Ta2WN (C2/m)
functional: r²SCAN
V/N: 14.2 Å3/atom

MgNb2O4 (Pbcm)
functional: GGA-PBEsol
V/N: 11.1 Å3/atom

Nb3In (Pm-3n)
functional: r²SCAN
V/N: 18.7 Å3/atom
experimental value: volume 18.64 Å³/atom (diffraction)

pyrite-type ZnS2
functional: r²SCAN
V/N: 17.6 Å3/atom

TiTa2InB4 (Pmmm)
functional: r²SCAN
V/N: 11.7 Å3/atom

V2CoOs (P4/mmm)
functional: r²SCAN
V/N: 12.8 Å3/atom

CaMg2N2 (P-3m1)
functional: r²SCAN
V/N: 13.1 Å3/atom

SrNiTeO6 (P312)
functional: r²SCAN+rVV10
V/N: 13.0 Å3/atom

Fe5Co4B2 (I41/amd)
functional: r²SCAN
V/N: 10.2 Å3/atom

Ta6CN2 (P-31c)
functional: r²SCAN+rVV10
V/N: 13.3 Å3/atom

NaSi2N3 (P31)
functional: r²SCAN
V/N: 10.4 Å3/atom
experimental value: NaSi2N3 (Cmc21): volume 10.59 Å³/atom (293 K, diffraction)

cubic HfO2
functional: r²SCAN
V/N: 10.8 Å3/atom
experimental value: volume 11.15 Å³/atom (diffraction)

TiCrB3 (Cmcm)
functional: r²SCAN
V/N: 8.5 Å3/atom

MnHf3N4 (Pm-3m)
functional: r²SCAN
V/N: 11.4 Å3/atom

Ni5ZnGa2 (Cmmm)
functional: r²SCAN
V/N: 11.4 Å3/atom

Ir4Zn2GaAl (P4/mmm)
functional: GGA-PBEsol
V/N: 13.4 Å3/atom